ScNiB2 (space group Pnma) (no spin) was studied in r²SCAN, where its E$_{form}$ equals -0.64 eV atom⁻¹.
tetragonal Ni$_{2}$O$_{9}$Sr$_{6}$ (space group I4/m) was studied in r²SCAN, where its E$_{form}$ equals -2.40 eV atom⁻¹.
Within r²SCAN+rVV10, orthorhombic BiFO$_{2}$Pb (space group Pnma) is found to have a theoretical E$_{g}$ of 2.85 eV.
orthorhombic Ag$_{2}$MnO$_{6}$Te (space group Imm2) was studied in GGA-PBE, where its volume equals 13.0 A^3/atom.
beta-BFe (space group Pnma) was studied in GGA-PBE, where its max. atomic moment equals 1.20 μ_B, its magnetic polarization J equals 0.85 T, its modulus of the electron spin polarization P(E$_{F}$) equals 74 % and its energy of the lowest non-ferromagnetic order relative to the ferromagnetic state equals 21 meV per magnetic atom. Experiment gives BFe (Pnma) an ordered moment of 1.1 μB (for Fe, 4 K, magnetisation) and a saturation moment per atom of 0.56 μB (BFe type, bulk magnetic measurements).
orthorhombic Br$_{2}$Ca was studied in r²SCAN+rVV10, where its volume equals 32.1 A^3/atom. In the lab, it shows a volume of 32.74 Å³/atom (diffraction).
Within r²SCAN+U, trigonal MnO$_{6}$Ru$_{2}$ (space group P$\bar{3}$1m) is found to have a max. atomic moment of 3.83 μ_B, a magnetic polarization J of 0.12 T and a modulus of the electron spin polarization P(E$_{F}$) of 100 %.
Within r²SCAN, CaCu2SiS4 (space group Pmn21) is found to have a magnetic moment of 0.00 Bohr magnetons per atom.
rhombohedral Fe$_{2}$O$_{10}$Sr$_{7}$ (space group R$\bar{3}$m) was studied in r²SCAN+U, where its max. atomic moment equals 3.69 μ_B and its magnetic polarization J equals 0.00 T.
Within GGA-PBE, ZrSb (space group Fm-3m) is found to have a mass per unit volume of 7.06 g cm⁻³, a formation energy ΔE$_{cp}$ relative to the most competing phases of 167 meV atom⁻¹, a cohesive energy of 5.00 eV atom⁻¹ and a density of states at the Fermi level of 0.70 per eV per atom.
Within GGA-PBE, anatase HfO$_{2}$ is found to have a theoretical direct band gap of 4.66 eV. In the lab, HfO2 (phase not stated) shows a smallest direct gap of 5.9 eV.
monoclinic Br$_{2}$Cl$_{8}$Pd$_{5}$ (space group C2/m) was studied in HSE, where its theoretical E$_{g}$ equals 2.02 eV.
orthorhombic F$_{2}$O$_{4}$SbTa (space group I2$_{1}$2$_{1}$2$_{1}$) was studied in r²SCAN, where its E$_{form}$ equals -2.46 eV atom⁻¹.
tetragonal Re$_{5}$S$_{2}$Ta$_{8}$W$_{3}$ (space group P4mm) was studied in r²SCAN+rVV10, where its E$_{form}$ equals -0.47 eV atom⁻¹.
Within GGA-PBEsol, Ti2Ni5Pt (space group Cmcm) is found to have a volume of 11.9 A^3/atom.
Within r²SCAN, tetragonal Fe$_{3}$Ge$_{2}$Ni$_{3}$ (space group P$\bar{4}$m2) is found to have a mass per unit volume of 8.64 g cm⁻³, a cohesive energy of 4.61 eV atom⁻¹ and a density of states at the Fermi level of 0.523 per eV per atom.
ArCsZnCl3 (space group P21, monoclinic) was studied in HSE, where its theoretical direct band gap equals 6.13 eV.
trigonal B$_{4}$CuLi$_{4}$ (space group P$\bar{3}$m1) was studied in GGA-PBE, where its volume equals 11.3 A^3/atom.
Within r²SCAN+rVV10, orthorhombic CdPbSe$_{4}$Tl$_{2}$ (space group I222) is found to have a magnetic moment of 0.00 Bohr magnetons per atom.
Ruddlesden-Popper Al$_{2}$La$_{2}$O$_{7}$Sr was studied in r²SCAN, where its magnetic moment equals 0.00 Bohr magnetons per atom.
Rb3Al2(PO4)3 (space group Cmc21) was studied in r²SCAN, where its E$_{form}$ equals -2.72 eV atom⁻¹.
CaPtSb (space group Pnma) was studied in r²SCAN+rVV10, where its volume equals 22.0 A^3/atom.
triclinic MgF$_{2}$·5H$_{2}$O (space group P$\bar{1}$) was studied in DD-r²SCANH, where its DD-r²SCANH direct–fundamental gap difference E$_{g}$,dir − E$_{g}$ equals 0.07 eV.
Within r²SCAN, rhombohedral AsMn$_{3}$Se$_{2}$ (space group R3m) is found to have a mass per unit volume of 5.72 g cm⁻³, a formation energy ΔE$_{cp}$ relative to the most competing phases of 76 meV atom⁻¹, a cohesive energy of 3.64 eV atom⁻¹ and a density of states at the Fermi level of 0.16 per eV per atom.
Within r²SCAN+U, Li4Co3CrO8 (space group P-3m1) is found to have a magnetic moment of 0.00 Bohr magnetons per atom.
Within HSE, tetragonal CsPZn (space group P4/nmm) is found to have a theoretical direct band gap of 0.79 eV.
Cs2AsBrCl4 (space group Cm) was studied in r²SCAN+rVV10, where its magnetic moment equals 0.00 Bohr magnetons per atom.
Within r²SCAN, monoclinic S$_{6}$ScZr$_{3}$ (space group C2/m) is found to have an E$_{form}$ of -1.94 eV atom⁻¹.
Within r²SCAN, monoclinic CrNa$_{3}$O$_{8}$P$_{2}$ (space group C2/m) is found to have a max. atomic moment of 2.43 μ_B, a magnetic polarization J of 0.00 T and an energy of the lowest non-ferromagnetic order relative to the ferromagnetic state of -3 meV per magnetic atom. In the lab, CrNa3O8P2 (C2/c) shows a saturation moment per atom of 0.2071 μB (powder, in a saturating field, 1.6 K, pulsed-field magnetisation scaled to SQUID data).
Within r²SCAN+U, monoclinic CrMg$_{2}$Mn$_{2}$O$_{8}$ (space group C2/m) is found to have an E$_{form}$ of -2.25 eV atom⁻¹.
RbAgAl2S4 (space group I-4) was studied in HSE, where its theoretical E$_{g}$ equals 2.98 eV.
orthorhombic Al$_{2}$BrClO$_{2}$ (space group Pmm2) was studied in r²SCAN+rVV10, where its mass per unit volume equals 3.58 g cm⁻³, its formation energy ΔE$_{cp}$ relative to the most competing phases equals 33 meV atom⁻¹ and its cohesive energy equals 5.19 eV atom⁻¹.